Computed values

At the r²SCAN level, Ni2FeTe2 in P2_1/m shows a volume of 18 Å³/atom.
At the r²SCAN level, Sc2Ru2Al in Immm shows a volume of 18 Å³/atom.
According to r²SCAN, Ba5SrIn6 in Immm has a volume of 38 Å³/atom.
According to r²SCAN, Rb4CaF5 in I4/m has a volume of 25 Å³/atom.
According to r²SCAN, Rb2CdNp3O12 in C2/c has a volume of 19 Å³/atom.
According to r²SCAN, Sr4ZrTi3O12 in Pmmm has a volume of 13 Å³/atom.
At the r²SCAN level, Pd7SnSe2 in I4/mmm shows a volume of 17 Å³/atom.
At the r²SCAN level, Ba2Au3Sn in Pmm2 shows a volume of 29 Å³/atom.
According to r2SCAN+rVV10, Cs2Yb2BiP in P4mm has a volume of 38 Å³/atom.
At the r2SCAN+U+rVV10 level, NaTlMoBr6 in P-31c shows a volume of 30 Å³/atom.
According to r2SCAN+rVV10, ordered Ba0.25Sr0.75S in Cmmm has a volume of 29 Å³/atom.
At the r²SCAN level, SrCu3Al2 in Cmcm shows a volume of 18 Å³/atom.
According to r²SCAN, Zn2SiO5 in Imm2 has a volume of 14 Å³/atom.
According to r2SCAN+rVV10, C6H10Cl4N2Pt in P2_1/c has a volume of 13 Å³/atom. As measured, it has a volume of 13.30 Å³/atom (100 K, diffraction).
At the r2SCAN+U+rVV10 level, MnGa2Br4Cl4 in C2/m shows a volume of 29 Å³/atom.
At the r2SCAN+U level, KBa2CoO4 in I4/mmm shows a volume of 17 Å³/atom.
According to r2SCAN+U, Cs4PaU3O12 in Im-3m has a volume of 17 Å³/atom.
At the r²SCAN level, VCoAl in Cmcm shows a volume of 12 Å³/atom.
At the r²SCAN level, CaY2ZrN4 in P2/m shows a volume of 14 Å³/atom.
At the r²SCAN level, ScMgInSn in Pmmm shows a volume of 22 Å³/atom.
At the r2SCAN+U+rVV10 level, RbCdCrBr6 in P312 shows a volume of 34 Å³/atom.
According to r²SCAN, V2Zn in Fmmm has a volume of 13 Å³/atom.
At the r2SCAN+rVV10 level, KYSeS in R3m shows a volume of 27 Å³/atom.
According to r2SCAN+rVV10, C10H4S4 in C222_1 has a volume of 13 Å³/atom. In the lab, C10H4S4 (C2221) shows a volume of 13.57 Å³/atom (293 K, diffraction).
At the r²SCAN level, NiPt4Zn3 in I4/mmm shows a volume of 14 Å³/atom.
According to r2SCAN+rVV10, Ba2Sr4Bi3F2 in I4/mmm has a volume of 33 Å³/atom.
At the r²SCAN level, Ca2Ni3CuGe4 in P-4m2 shows a volume of 16 Å³/atom.
At the r²SCAN level, La12Y3In in P4/mmm shows a volume of 37 Å³/atom.
According to r²SCAN, Ti6RhGa5 in Immm has a volume of 15 Å³/atom.
At the r²SCAN level, BaZn2Ga2 in P4/nmm shows a volume of 22 Å³/atom.
At the r2SCAN+rVV10 level, Rb2LiTlBr5 in Cmc2_1 shows a volume of 33 Å³/atom.
At the r2SCAN+rVV10 level, C12H12CrO6 in R3 shows a volume of 10 Å³/atom. When C12H12CrO6 (R3) is measured, the volume is 10.30 Å³/atom (293 K, diffraction).